Calculated properties

1. NiCu7 in #12, -1.2% biaxial strain in the (001) plane: DFT-PBEsol D(E) averaged from about 0.2 eV below to about 0.2 eV above EF 0.385 states/eV per atom, E_strained − E_unstrained 3.804 meV atom⁻¹, average in-plane stress (tensile positive) -4.340 GPa
2. ZrTiSiN in #160: PET-OMat-S (machine-learned potential) (remark: without LO-TO splitting) highest optical phonon frequency at Γ 524 1/cm
3. L10 NiFe in #123, -1.5% biaxial strain in the (001) plane: DFT-PBEsol (remark: without LO-TO splitting) highest optical phonon frequency at Γ 302 1/cm
4. HfTiO4 in P-4m2, at 3 GPa: DFT-r2SCAN (remark: doubtful) direction-averaged hole mass mh (harmonic mean) 1.202 m₀
5. Y2ScInN4 in #119: DFT-PBE theoretical direct gap Eg,dir 0.835 eV
6. FeAs2 in #58, on the lattice of RuAs2: GW (G0W0@PBE) (remark: doubtful: the step to a band edge, which was taken from another method's bands, may not hold here) theoretical band gap 0.3 eV [experimental value: unstrained FeAs2 (marcasite/loellingite type, Pnnm): band gap = 0.2 eV (300 to 550 K, thermal gap, from slope Eg/2kT, resistivity vs temperature)]
7. TiGeO4 in #47, -1% uniaxial strain along [100]: PET-MAD-S 1.6 (machine-learned potential) mean atomic volume 10 Å³ per atom
8. BaLi2Se2 in #139: PET-OMat-S (machine-learned potential) lowest Γ-point phonon frequency excluding acoustic modes (imaginary reported as negative) 61.29 1/cm
9. Ga2TeSe, 2D sheet, +1% biaxial strain in its plane: DFT-HSE06 theoretical direct gap Eg,dir 2.082 eV
10. Zr3Al in #223, on the lattice of Nb3Al: DFT-r2SCAN bulk modulus B0 196 GPa
11. Hf3ZrSe7Te, 2D sheet, +1.2% biaxial strain in its plane: DFT-PBEsol ionization energy 5.1 eV
12. NdNi3C in Pm-3m, at 3 GPa: DFT-PBEsol length of lattice vector a 3.942 Å, calculated density 9.006 g/cc, average nearest-neighbour interatomic distance 2.135 Å, shortest Nd–neighbor distance in the first coordination shell 2.788 Å, longest center-to-vertex distance in the Nd coordination polyhedron 2.788 Å, ΔV/V0 -1.697 %
13. GeCr2SiTe6 in #146, +0.75% shear strain between [1-100] and [11-20]: rVV10 (remark: doubtful: the k-points may have missed a band edge, or a crossing of bands) theoretical band gap 0.4 eV
14. GaAl3N4 in #6, Pm order with 38% unlike pairs: DFT-r2SCAN mean atomic volume 11 Å³ per atom
15. TiMoS4 in #187: LDA (VWN) (remark: doubtful) D(E) averaged from about 0.2 eV below to about 0.2 eV above EF 0.231 states/eV per atom
16. MgCdHgSe3 in #156: DFT-PBEsol calculated density 5.727 g/cc, average nearest-neighbour interatomic distance 2.609 Å, length of lattice vector a 4.294 Å, lattice parameter c 10.43 Å, average Se-site bond length (4 nearest neighbors) 2.623 Å
17. 10H-SiC in #156: r²SCAN+D4 mean atomic volume 10 Å³ per atom [experimental value: volume = 10.34 Å³/atom (diffraction)]
18. V2WNb in #225: PET-OMat-S (machine-learned potential) (remark: without LO-TO splitting) highest optical phonon frequency at Γ 259 1/cm
19. HfSiO4 in #3: LAK (remark: doubtful: it includes the strain energy of another functional's geometry) formation energy from the elements -3.3 eV per atom [experimental value: HfSiO4 (I41/amd): formation enthalpy = -2050 kJ/mol (powder, 298 K, drop solution calorimetry)]
20. CdSnSi2O6 in C2/c, +2.4% biaxial strain in the (001) plane, other dimensions held: SevenNet-l3i5 (machine-learned potential) E_strained − E_unstrained 8.319 meV atom⁻¹, average in-plane stress (tensile positive) 3.848 GPa
21. Cs5RbBr6 in #10: DFT-PBE calculated density 4.101 g/cc, average nearest-neighbour interatomic distance 3.745 Å, length of lattice vector a 9.753 Å, b 4.360 Å, lattice parameter c 12.34 Å, angle β between the conventional lattice vectors a and c 108.4 degrees
22. Co2Ni3Si10 in #139: DFT-PBEsol formation energy from the elements -0.5 eV per atom
23. LiRuIn2 in #225, +4.5% biaxial strain in the (110) plane: DFT-PBEsol lowest Γ-point phonon frequency excluding acoustic modes (imaginary reported as negative) 96.72 1/cm
24. L12 AgPt3 in Pm-3m, -4.5% uniaxial strain along [001]: DFT-PBE mean atomic volume 16 Å³ per atom [experimental value: unstrained AgPt3 (Pm-3m): volume = 14.83 Å³/atom (diffraction)]
25. CsBiRe2O8 in #164, +1.5% biaxial strain in the (0001) plane: DFT-PBEsol mean atomic volume 22 Å³ per atom
26. Pb5C4Ge in #160: revTPSS theoretical band gap 0.0 eV
27. SbFeO2F2 in #15, at 6 GPa: DFT-r2SCAN highest spin magnetic moment among all atomic sites 4.150 μ_B
28. CoAg2 in #225: DFT-PBEsol formation energy from the elements 0.8 eV per atom
29. Zr4AlN3 in #194, at 10 GPa: DFT-PBEsol ΔV/V0 -4.599 %
30. In2GaAl3N6 in #8, +0.75% biaxial strain in the (001) plane: PET-MAD-S 1.6 (machine-learned potential) mean atomic volume 12 Å³ per atom
31. cubic PbZrO3: DFT-PBEsol me* 0.27 m₀
32. CoAl4 in C2/m, at 10 GPa: DFT (LDA) mean atomic volume 13 Å³ per atom